DFT results

Calculations on La11Ni4Hg9 (space group Cmmm) with PBE yield a net moment of 0.00 μB/atom.
With HSE06@PBE, we obtain for rhombohedral NaBiO3 (space group R3c) (initial symmetry R3c) a calculated smallest direct gap of 1.424 eV.
Calculations on a sheet of PtZrSSe3 (+0.75% biaxial strain in its plane) with PBEsol yield a mean distance to the nearest neighbour of 2.506 Å, a height between the outermost atoms of 3.289 Å, a shortest distance from Zr to its first shell of neighbours of 2.496 Å and a longest distance from Zr to its first shell of neighbours of 2.789 Å.
With PBE, we obtain for orthorhombic InAl2P2As (space group Imm2) (at the lattice parameters of GaAl2P2As) (remark: doubtful) a hole mass (harmonic mean over directions) of 0.531 m_e.
With LAK, we obtain for cubic Li (space group Im-3m) a density of states within about 0.2 eV of the Fermi level of 0.416 states/eV per atom, a mean Fermi velocity of 9.668 10⁵ m/s, a Drude plasma energy (mean over directions) of 7.180 eV and a resistivity times mean free path, ρλ (mean over directions) of 9.445 10⁻¹⁶ Ω m². Experimentally, Li (Im-3m) has a plasma energy of 6.4 eV (by fitting optical data).
Calculations on tetragonal As2O3 (space group P42/mcm) with PBEsol yield a volume of 12.5 Å³/atom. When As2O3 (P21/c) is measured, the volume is 15.41 Å³/atom (diffraction).
Calculations on orthorhombic TiWCN (space group Pmm2) with PET-MAD-S 1.6 (machine-learned potential) (remark: without LO-TO splitting) yield a top optical phonon of 679 cm-1.
Calculations on monoclinic MnVO4 (space group P21/c) (+2.4% (010) biaxial strain) with PBE yield a volume of 10.1 Å³/atom.
Calculations on rhombohedral ZnSiN2 (space group R-3m) with PET-OMat-S (machine-learned potential) yield a bulk modulus of 221 GPa.
With PBEsol, we obtain for orthorhombic ordered Mg0.5Zn0.5SnO2 (space group Pmmm) (remark: doubtful: it includes the strain energy of another functional's geometry) an energy of formation of -1.21 eV/atom.
Calculations on ε-FeSi (space group P213) with PBE yield a volume of 11.0 Å³/atom.
With PBEsol, we obtain for hexagonal ordered Ir2Si0.5Ge0.5 (space group P-6m2) an energy of formation of -0.17 eV/atom.
Calculations on anatase HfO2 with revPBE (remark: doubtful: it includes the strain energy of another functional's geometry) yield an energy of formation of -3.36 eV/atom. In experiments on HfO2 (monoclinic, P21/c), the formation enthalpy is -1144.7 kJ/mol (298 K).
Calculations on Cu2ZnSnO4 (space group P4mm) (at 3 GPa) with PBE+D3(BJ) yield a density of states within about 0.2 eV of the Fermi level of 0.332 states/eV per atom.
With LAK, we obtain for zinc-blende HfC (space group F-43m) a Poisson's ratio (Hill average) of 0.360. In the lab, HfC (cubic, Fm-3m) shows a Poisson's ratio of 0.18.
With PBEsol, we obtain for delafossite LuAgO2 (space group R-3m) (uniaxial strain ε = +1% along [11-20]) a static permittivity of 11.1.